Zr2Dy2O7 pyrochlore
functional: HSE06
remark: 4f levels left out
calculated band-gap energy: 4.4 eV

In2ZnCu2Se5 (Cm)
functional: HSE06
calculated band-gap energy: 0.7 eV

GaInAg2Se4 (I-4)
functional: HSE06
calculated band-gap energy: 1.2 eV
observed: AgGa0.5In0.5Se2 (alloy, I-42d): band gap = 1.4 eV (optical transmission edge)

Ti3La4O12 (R-3)
functional: HSEsol
calculated band-gap energy: 4.6 eV
observed: band gap = 3.9 eV (powder, diffuse reflectance)

Ir4Y5Ge10 (P4/mbm)
functional: r2SCAN
calculated band-gap energy: 0.0 eV
observed: band gap = 0 eV (tP38 (Co4Sc5Si10 type), a metal, no gap)

Tl2Tc3S2 (C2/m)
functional: r2SCAN+rVV10
calculated band-gap energy: 0.0 eV

AlFeSr2O6 (P4/mmm)
functional: r2SCAN
calculated band-gap energy: 0.0 eV

InSc2O (P6_3/mmc)
functional: HSE06
calculated band-gap energy: 0.0 eV

ZnBe2Te3 (Cc), start: r²SCAN
functional: GW (G0W0@r2SCAN)
calculated band-gap energy: 3.1 eV

AlGeO3 (C2/m)
functional: HSE06
calculated band-gap energy: 5.8 eV

CdRb2GeTe4 (I-42m)
functional: HSE06
calculated band-gap energy: 1.3 eV

SnZrSe4 (Imm2)
functional: HSE06
calculated band-gap energy: 0.5 eV

CuBS2 (I-42d)
functional: an optimally tuned hybrid with spin-orbit coupling
calculated band-gap energy: 2.9 eV
observed: band gap = 3.61 eV (powder, UV-Vis diffuse reflectance)

RbBS2 (R-3c)
functional: HSE06
calculated band-gap energy: 3.9 eV

tungsten semicarbide (W2C) (I4/mcm)
functional: r2SCAN
calculated band-gap energy: 0.0 eV
observed: W2C (orthorhombic, Pbcn): band gap = 0 eV (metallic, no gap)

Ni5Al6 (Immm)
functional: r2SCAN
calculated band-gap energy: 0.0 eV

WZr3N6 (Cmc2_1)
functional: r2SCAN+rVV10
calculated band-gap energy: 1.9 eV

ordered Sn0.5Ge0.5Te (Pm)
functional: HSE06
calculated band-gap energy: 0.2 eV

GdFeO3-type erbium aluminate
functional: HSE06
remark: 4f levels left out
calculated band-gap energy: 7.8 eV

Zn2CdSrO4 (I-42m)
functional: r2SCAN
calculated band-gap energy: 1.4 eV

beta′-MoO3 (P21/c)
functional: r2SCAN+U
calculated band-gap energy: 2.0 eV
observed: MoO3 (Pnma): optical gap = 3.05 eV (approximate)

strontium orthovanadate (Sr3V2O8) (R-3m)
functional: PBE0
calculated band-gap energy: 6.2 eV
observed: band gap = 3.45 eV (powder, 295 K, UV-visible diffuse reflectance)

CuNbTe2 (P21/m)
functional: r2SCAN+rVV10
calculated band-gap energy: 0.0 eV

BeZn3S4 (R3m)
functional: DD-RSH-CAM with spin-orbit coupling
calculated band-gap energy: 4.5 eV